DFT results

As2K4Zn (No. 166) / GGA-PBEsol / volume per atom 35.3 Å³/atom [expt.: volume = 36.67 Å³/atom (293 K, diffraction)]
CaCuSb (P63/mmc) / r2SCAN meta-GGA / volume per atom 23.4 Å³/atom [expt.: volume = 23.29 Å³/atom (diffraction)]
C3Hf2Ta (No. 164) / GGA-PBEsol / volume per atom 11.7 Å³/atom
TiAl3-type Ga3Nb, -0.75% biaxial strain in the (001) plane / GGA-PBEsol / volume per atom 15.3 Å³/atom [expt.: unstrained Ga3Nb (I4/mmm): volume = 15.69 Å³/atom (diffraction)]
GeSi2Sn (No. 115), +2% biaxial strain in the (001) plane / GFN1-xTB (tight binding) / volume per atom 25.3 Å³/atom
HfZr2CN2 (P-3m1) / PW91 / volume per atom 12.3 Å³/atom
TaMoC2 (P-6m2) / GGA-PBEsol / volume per atom 10.7 Å³/atom
CaPbS2 (No. 123) / PET-OMAD-S (machine-learned potential) / volume per atom 24.2 Å³/atom
OsRu2Ti3 (No. 164) / PET-OMAD-S (machine-learned potential) / volume per atom 14.2 Å³/atom
α-Hf, at 2 GPa / CHGNet 0.3.0 (machine-learned potential) / volume per atom 22.0 Å³/atom [expt.: Hf (P63/mmc) at ambient pressure: volume = 22.35 Å³/atom (diffraction)]
AgPt (No. 123) / PET-OMAD-S (machine-learned potential) / volume per atom 15.7 Å³/atom
fluorite CdF2 (Fm-3m) / PET-OMat-S (machine-learned potential) / volume per atom 13.8 Å³/atom [expt.: volume = 13.03 Å³/atom (diffraction)]
AuInPdSn (No. 156) / GGA-PBEsol / volume per atom 20.8 Å³/atom
delta-AuSn, at 6 GPa / GGA-PBEsol / volume per atom 21.3 Å³/atom [expt.: AuSn (P63/mmc) at ambient pressure: volume = 22.35 Å³/atom (diffraction)]
AgAu3 (No. 164) / GGA-PBEsol / volume per atom 16.9 Å³/atom
KScTe2 (R-3m) / PET-MAD-S 1.6 (machine-learned potential) / volume per atom 32.5 Å³/atom
As2BGa (No. 115) / DFT-LDA / volume per atom 17.5 Å³/atom
BeSeTeZn (No. 160), +1% uniaxial strain along [0001] / MACE-MPA-0 (machine-learned potential) / volume per atom 23.4 Å³/atom
perovskite KO3Ta, -3.6% biaxial strain in the (001) plane / PET-OMAD-S (machine-learned potential) / volume per atom 11.9 Å³/atom [expt.: unstrained KO3Ta (Pm-3m): volume = 12.69 Å³/atom (298 K, diffraction)]
AlInN4Sc2 (No. 160) / PET-MAD-S 1.6 (machine-learned potential) / volume per atom 10.8 Å³/atom
hexagonal diamond Si, -3% biaxial strain in the (10-10) plane / PET-OMat-S (machine-learned potential) / volume per atom 19.5 Å³/atom [expt.: unstrained Si (Fd-3m): volume = 20.02 Å³/atom (298 K, diffraction)]
CuAlTe2 (I-42d) / GGA-PBEsol / volume per atom 26.9 Å³/atom
AlB2-type ZrB2 (P6/mmm), -2.4% biaxial strain in the (11-20) plane / GGA-PBEsol / volume per atom 9.7 Å³/atom [expt.: unstrained ZrB2 (P6/mmm): volume = 10.18 Å³/atom (diffraction)]
Al4NiPt3 (No. 229) / DFT-LDA / volume per atom 13.5 Å³/atom